Task: estimate the PW91 result for Ge6SSe5 (C2/m, #12).
Answer: volume per atom 23.0 Å^3/atom

Task: estimate the r²SCAN result for Ag3In4 (I4/mmm, #139) (-0.75% uniaxial strain along [001]).
Answer: volume per atom 21.9 Å^3/atom

Q: What does PBEsol give for In4AlN2As3 (C2, #5)?
A: The volume per atom is 20.8 Å^3/atom.

Q: What does LDA give for 2H-SiGe?
A: The volume per atom is 20.9 Å^3/atom.

Task: estimate the PBE+D3 result for InTe (C2/m) (+0.75% biaxial strain in the (001) plane) (remark: doubtful: it relaxed to a cell whose proportions differ from the given one's by over 8%).
Answer: volume per atom 33.2 Å^3/atom
In the lab, unstrained InTe (Fm-3m) shows a volume of 29.22 Å³/atom (diffraction).

Task: estimate the r²SCAN result for MnSe2O6 (P2_1/c, #14) (-1.5% uniaxial strain along [001]).
Answer: first-shell Se bond distance (max.) 1.736 Å and strain averaged over the two transverse directions 0.585 %

Q: What does MACE-MPA-0 (machine-learned potential) give for Mg2CdSnS4 (Pmm2, #25) (remark: doubtful: it includes the strain energy of another functional's geometry)?
A: The E_f is -0.61 eV per atom.

Task: estimate the PET-OMat-S (machine-learned potential) result for ZrCo2 (Fd-3m, #227) (+1% biaxial strain in the (001) plane).
Answer: ΔE vs. the undeformed cell 1.961 meV/atom and mean biaxial stress (tension positive) 2.236 GPa

Q: What does PBE give for CrTiNbN3 (P3m1, #156) (-3% biaxial strain in the (0001) plane, other dimensions held) (remark: doubtful)?
A: The magnetic moment is 0.36 μ_B/atom.

Task: estimate the PBE+D3 result for a nanosheet of Sn3S4Se2 (-0.75% uniaxial strain in its plane, at right angles to a shortest lattice vector).
Answer: ionization potential 6.22 eV

Q: What does LDA give for Nb2TiWS8 (Cm, #8)?
A: The theoretical bandgap is 0.00 eV.

Q: What does PBEsol give for CsCl-type GdCd (remark: without LO-TO splitting)?
A: The highest optical phonon frequency at Γ is 112 1/cm.

Task: estimate the r²SCAN result for CaCdGeP2 (P63mc) (-2% uniaxial strain along [11-20]).
Answer: volume per atom 23.1 Å^3/atom

Task: estimate the r²SCAN result for ZrGa3 (I4/mmm).
Answer: lowest optical phonon frequency at Γ (imaginary shown as negative) 54.16 1/cm

Task: estimate the GFN1-xTB (tight binding) result for CSi3 (P3m1) (+2.4% uniaxial strain along [0001]).
Answer: volume per atom 16.5 Å^3/atom

Q: What does PBEsol give for Ta2O5 (C2/m, #12) (+1.6% uniaxial strain along [010], other dimensions held)?
A: The ⟨dNN⟩ is 1.884 Å, the shortest bond length from O to its first coordination sphere is 1.858 Å and the first-shell O bond distance (max.) is 2.072 Å.

Q: What does r2SCAN+rVV10 give for PbSiCSn (R3m, #160) (+2.25% shear strain between [1-100] and [0001])?
A: The mean density of states in a window of roughly ±0.2 eV centred on EF is 0.339 states/eV per atom, the mean carrier speed at the Fermi energy is 8.489 10⁵ m/s, the ΔE vs. the undeformed cell is -0.237 meV/atom and the tangential stress is -0.111 GPa.

Task: estimate the PBE result for Fe3Ni2 (P4/mmm, #123) (-2.4% biaxial strain in the (001) plane).
Answer: magnetic moment 1.71 μ_B/atom
In experiments on unstrained Fe0.6Ni0.4 (alloy, Fm-3m), the saturation moment per atom is 1.8 μB (experimental value quoted from Swartzendruber et al.).

Q: What does PBEsol give for In2GaSb3 (Imm2, #44) (-3% uniaxial strain along [010])?
A: The ΔE vs. the undeformed cell is 6.366 meV/atom and the uniaxial stress σ (positive in tension) is -2.027 GPa.

Q: What does PW91 give for TaMo2 (I4/mmm, #139)?
A: The mean density of states in a window of roughly ±0.2 eV centred on EF is 0.433 states/eV per atom.

Q: What does HSE06 give for ZnTe (F-43m, #216)?
A: The theoretical lowest direct bandgap is 2.037 eV.
As measured, it has a band gap of 2.26 eV (cubic, 300 K).

Task: estimate the PET-OMat-S (machine-learned potential) result for NbNi9Ga2 (P4/mmm, #123).
Answer: volume per atom 11.7 Å^3/atom

Q: What does PBE give for CdF2 (P3_121, #152)?
A: The average electronic part of the relative permittivity is 3.043, the orientationally averaged refractive index in the long-wavelength limit is 1.744 and the birefringence Δn (ne − no) is 0.003.
Experimentally, CdF2 (Fm-3m) has a refractive index of 1.56 (at 589 nm, 298 K). Experimentally, CdF2 (fluorite, Fm-3m) has an electronic permittivity of 2.4.

Task: estimate the PBE+U result for V2O3F (C2/m, #12).
Answer: a-axis lattice constant 8.999 Å, cell parameter along the b axis 6.525 Å, c 8.991 Å and cell angle beta (conventional cell) 92.20 °

Q: What does r²SCAN give for Ag3BO3 (R32, #155) (+2.4% uniaxial strain along [0001])?
A: The a-axis lattice constant is 10.03 Å, the c is 3.260 Å, the volumetric mass density is 6.713 g cm⁻³, the ⟨dNN⟩ is 1.716 Å, the shortest bond length from B to its first coordination sphere is 1.375 Å and the first-shell B bond distance (max.) is 1.375 Å.
Measurements on unstrained Ag3BO3 (R32) find a = 9.873, c = 3.381 Å (diffraction).

Q: What does PBEsol give for LaH2F (P6/mmm, #191) (-3% uniaxial strain along [11-20]) (remark: without LO-TO splitting)?
A: The highest optical phonon frequency at Γ is 1180 1/cm.

Task: estimate the PET-OMat-S (machine-learned potential) result for PdNi6CuIn4 (Pmm2, #25) (remark: without LO-TO splitting).
Answer: highest optical phonon frequency at Γ 269 1/cm

Task: estimate the PBEsol result for NbWSi4 (Amm2, #38).
Answer: E_f -0.26 eV per atom

Q: What does PET-OMat-S+D3(BJ) (machine-learned potential) give for Al2TeSe (Cm)?
A: The lowest optical phonon frequency at Γ (imaginary shown as negative) is 40.63 1/cm.

Task: estimate the vdW-DF-cx result for Zr2SiGe (Immm).
Answer: theoretical bandgap 0.00 eV

Task: estimate the r²SCAN result for Cd3Zn2S3Se2 (Cm, #8).
Answer: E_f -0.82 eV per atom

Task: estimate the r2SCAN+rVV10 result for NiPdSi2 (P21) (at 8 GPa).
Answer: density of states at the Fermi level 0.228 states/eV per atom